Calculated properties

Formula, Symmetry, Case, Method, Remark, Result, expt.
Ag2ZnPbSe4, I-4, on the lattice of Ag2ZnPbS4, HSE06, -, calculated electronic band gap 0.43 eV, -
RbAgH2I4, I222, -, r²SCAN, -, enthalpy of formation -0.62 eV per atom, -
double perovskite Ba₂ScNbO₆, -, -, HSE06, -, crystal density 6.096 g cm⁻³; mean nearest-neighbour distance 2.185 angstrom; lattice parameter a 8.213 angstrom; mean distance d_avg of the 3 nearest atoms from the Ba site 2.904 angstrom, a = 8.234 Å (X-ray powder diffraction)
Zr₂S₂SeTe, "P3m1, #156", -, BEEF-vdW, -, enthalpy of formation -1.35 eV per atom, -
CsRbTe, "F-43m, #216", -, GGA-PBEsol, -, volume per atom 53.5 Å³ per atom, -
Hf₂WIn, "P4/mmm, #123", -, HSE06, -, volume per atom 20.1 Å³ per atom, -
Ga4CO4, I-4, +0.5% uniaxial strain along [110], HSE06, -, calculated electronic band gap 3.51 eV, -
CdBeSSe, P3m1, -, PET-MAD-S 1.6 (machine-learned potential), -, VRH shear modulus G 25.87 GPa; Hill-averaged Young's modulus 68.37 GPa; elastic tensor component C11 92.86 GPa; elastic tensor component C12 43.39 GPa; elastic tensor component C13 40.00 GPa; elastic tensor component C33 153.2 GPa, -
Ga₄PBi₂Sb, "R3m, #160", -, GGA-PBEsol, -, DOS near EF (about ±0.2 eV) 0.098 states/eV per atom, -
Pb3Mg2S3Se2, R3m, -, PET-MAD-S 1.6 (machine-learned potential), without LO-TO splitting, highest Γ-point phonon frequency 316 cm-1, -
PtAuCuIn, "F222, #22", -, HSE06, -, volume per atom 16.2 Å³ per atom, -
Zr₂GaN, "R-3m, #166", -, SevenNet-0 (machine-learned potential), -, bulk modulus K 137 GPa, -
RbCl2F, P4/mmm, -0.5% uniaxial strain along [100], B3LYP, -, calculated electronic band gap 4.18 eV, -
ordered SrS₀.₅Te₀.₅, "R-3m, #166", -, rMS-RPBEl, -, volume per atom 33.7 Å³ per atom, -
SrPdH₄, "Immm, #71", +4.5% shear deformation between [001] and [100], vdW-DF2, -, E_strain 0.232 meV per atom; shearing stress (τ) 0.130 GPa, -
ordered AlP₀.₈As₀.₂, "I-4, #82", at 2 GPa, HSE06, -, calculated electronic band gap 2.20 eV, -
Zn₂Pb₃S₃Se₂, "R-3m, #166", -, GGA-PBEsol, without LO-TO splitting, highest Γ-point phonon frequency 240 cm-1, -
Sc₈Zr₂ZnHg, "I4/mmm, #139", -, vdW-DF-cx, -, DOS near EF (about ±0.4 eV) 1.414 states/eV per atom, -
Ba₂Cu₂CoO₂Se₂, "I4/mmm, #139", -, r²SCAN, "doubtful: the run may have ended in a false, metastable or unconverged electronic or spin state", magnetic moment per atom 0.30 μB/atom, -
B₇NP₆, "I-4m2, #119", uniaxial strain ∥ [001]: -3.6%, B3PW91, -, calculated Eg (direct) 1.581 eV, -
Zr₃Pt₂PdZn₃, "P-62m, #189", -, PET-OMAD-S (machine-learned potential), -, VRH shear modulus G 55.77 GPa; Hill-averaged Young's modulus 148.2 GPa; elastic tensor component C11 223.5 GPa; elastic tensor component C12 116.6 GPa; elastic tensor component C13 116.1 GPa; elastic tensor component C33 166.5 GPa, -
2H-tungsten diselenide, -, at 1 GPa, vdW-DF, -, calculated electronic band gap 1.14 eV, "WSe2 (2H, P63/mmc) at ambient pressure: band gap = 1.2 eV (bulk, indirect)"
Pt₂CdCu, "P4mm, #99", -, GGA-PBEsol, -, min. optical phonon freq. at Γ (imag. as negative) 83.46 cm-1; electron-phonon coupling strength λ 0.221, -
scandium oxysulfide (Sc₂O₂S), "P-3m1, #164", -, DD-RSH-CAM+SOC, -, calculated electronic band gap 3.84 eV, -